First-principles data

LaRuCo2Ga6 (Cmcm) / PBE / formation energy -0.33 eV per atom
tetragonal ZnSn2CaO4 (P4mm), at 2 gigapascals / r2SCAN+D3(BJ) / lattice constant a 3.913 Å / lattice constant c 7.491 Å / density 5.889 g/cm³ / mean distance to the nearest neighbour 2.126 Å / mean distance from the Ca site to its 4 nearest neighbours 2.258 Å
tetragonal TiBaO3 (P4mm), uniaxially strained by +1% along [100] / HSE06 / computed smallest direct gap 3.606 eV; vs observed: unstrained TiBaO3 (tetragonal, P4mm): smallest direct gap 3.05 eV (single crystal, 298 K, from k^2 extrapolation, optical absorption edge)
monoclinic AlGaP2 (Cm), +0.8% biaxial strain parallel to (001) / PBEsol / lowest optical phonon at the zone centre (negative if imaginary) 84.05 cm⁻¹ / mean electronic relative permittivity 9.476 / long-wavelength refractive index (mean over directions) 3.078
B2NP (R3m), +2.4% uniaxial strain along [0001], other dimensions held / rev-vdW-DF2 / computed band gap 0.36 eV
tetragonal MoZrC2 (P4/mmm), +1.5% biaxial strain parallel to (001) / PBEsol / density of states within about 0.2 eV of the Fermi level 0.432 states/eV per atom / mean Fermi velocity 6.209 10⁵ m/s / mean in-plane stress, positive in tension 9.753 GPa
Hf4Sn2SiGeO16 (P-4m2), -1.6% uniaxial strain along [110] / r2SCAN / mean transverse strain 0.634 %
orthorhombic TaScLa2O7 (Cmmm) / PBE (remark: doubtful) / hole mass (harmonic mean over directions) 1.497 m_e
trigonal MoReS2Se2 (P3m1) / LDA+SOC / density of states at the Fermi level 0.505 states/eV per atom
orthorhombic W2O5 (Cmmm), +1% biaxial strain parallel to (001) / rev-vdW-DF2 / lattice constant a 3.991 Å / lattice constant b 12.27 Å / lattice constant c 3.806 Å / density 7.981 g/cm³ / mean distance to the nearest neighbour 1.925 Å / shortest distance from O to its first shell of neighbours 1.887 Å
rhombohedral FeBiO3 (R3c), at 5 gigapascals / r2SCAN+rVV10 / volume 11.8 Å³ per atom; vs observed: FeBiO3 (R3c) at ambient pressure: volume 12.36 Å³/atom (296 K, diffraction)
InGaAl2P4 (Pmm2) / r2SCAN / volume 21.6 Å³ per atom
monoclinic Bi4Pb7Se13 (C2/m), uniaxially strained by -1% along [100] / LDA / electron effective mass 0.12 electron masses
orthorhombic MoW3N4 (Pmm2), +1.6% biaxial strain parallel to (100) / PBE / lattice constant a 2.844 Å / lattice constant b 5.886 Å / lattice constant c 5.054 Å / density 13.81 g/cm³ / mean distance to the nearest neighbour 2.189 Å / shortest distance from W to its first shell of neighbours 2.156 Å
4H-SiC / GW (G0W0 from PBE) / computed band gap 3.06 eV; vs observed: band gap 3.3 eV (4H, approximate)
tetragonal TaAlCa2O6 (P4/mmm) / SevenNet-0 (machine-learned potential) / elastic constant C44 81.46 GPa